How well do first-principles methods describe BaNd2Ti3O10 (P21/m)?

Volume. Calculations give 13.84 Å³/atom with BLYP, 13.38 Å³/atom with DFT (PBE), 13.68 Å³/atom with revPBE, 13.07 Å³/atom with PBE+D3, 13.79 Å³/atom with RPBE and 13.08 Å³/atom with revPBE+D3. Experiment gives 12.99 Å³/atom (diffraction).